Simulation summary

When GaTa4Ge (I422) is calculated with MS-B86bl, the electronic DOS in a window of about ±0.4 eV centered on the Fermi energy is 0.569 states/eV per atom.
We ran DFT-LDA on Ga2Ni4ZrLa (P-6m2) and found that its E_f is -0.56 eV/atom.
When half-Heusler TiPtGe (F-43m) (+0.75% uniaxial strain along [110]) is calculated with DFT (PBEsol), the lowest zone-centre optic mode frequency (negative when imaginary) is 195.8 cm-1, the ⟨ε∞⟩ is 19.24 and the n_avg (long-wavelength limit, mean over directions) is 4.386.
We ran HLE16 on Zn4SeTe3 (I-42m) and found that its calculated lowest direct band-gap energy E_dir is 2.140 eV.
We ran MACE-MPA-0 (machine-learned potential) on BeMg3Te4 (I-42m) and found that its E_f is -0.75 eV/atom.
We ran SevenNet-0 (machine-learned potential) on AlPtMoTi (Pmmm) (remark: without LO-TO splitting) and found that its highest-frequency Γ mode without LO–TO splitting is 265 cm-1.
When B2PN (R3m) is calculated with r2SCAN meta-GGA, the compression modulus is 225 GPa.
We ran PET-MAD-S 1.6 (machine-learned potential) on ScCsO2 (R-3m) and found that its cell volume per atom is 16.2 Å³/atom.
When ZrTe2 (R-3m) is calculated with r2SCAN+D3(BJ)+SOC, the electronic DOS in a window of about ±0.2 eV centered on the Fermi energy is 0.240 states/eV per atom and the average Fermi velocity is 4.464 10⁵ m/s.
We ran r2SCAN meta-GGA on Sr4BaN2Te2 (C2/m) and found that its E_f is -1.21 eV/atom.
We ran HSE06 hybrid DFT on Ba4PI4Br (C2/m) and found that its calculated lowest direct band-gap energy E_dir is 2.397 eV.
We ran MVS on full-Heusler AlFeCo2 (-1.2% uniaxial strain along [001]) and found that its electronic DOS in a window of about ±0.2 eV centered on the Fermi energy is 0.510 states/eV per atom, its average Fermi velocity is 4.324 10⁵ m/s, its electron spin polarization in an energy window around EF is -34.68 % and its largest on-site spin moment is 2.983 μ_B. As measured, CoFe0.5Al0.5 (Pm-3m) has an ordered moment of 2.68 μB (film, 10 nm, for Fe, 300 K, XMCD sum rules).
We ran DFT (PBEsol) on CuZn2Mg3Sr6 (Cmmm) and found that its electronic DOS in a window of about ±0.4 eV centered on the Fermi energy is 0.787 states/eV per atom, its maximum zone-centre phonon frequency ω_max of the modelled cell is 167.9 cm-1 and its alloy formation enthalpy from the P4/mmm parent compounds Sr2MgZn and Sr2MgCu is 2.582 meV/atom.
When Ru2NbZr (P4/mmm) is calculated with DFT (PBEsol), the in-plane ρ0 × λ (⊥ c) is 9.740 10⁻¹⁶ Ω m² and the c-axis resistivity scaling figure of merit (ρ0λ) is 8.223 10⁻¹⁶ Ω m².
When AlWSeS3 (Amm2) is calculated with DFT (PBEsol) (remark: doubtful: the cells may differ in a second way, such as a distortion that only some of them made, so their differences needn't come from the stated change), the electronic DOS in a window of about ±0.4 eV centered on the Fermi energy is 0.382 states/eV per atom.
When YAg2Sr (Fm-3m) is calculated with DFT (PBEsol) (remark: without LO-TO splitting), the highest-frequency Γ mode without LO–TO splitting is 145 cm-1.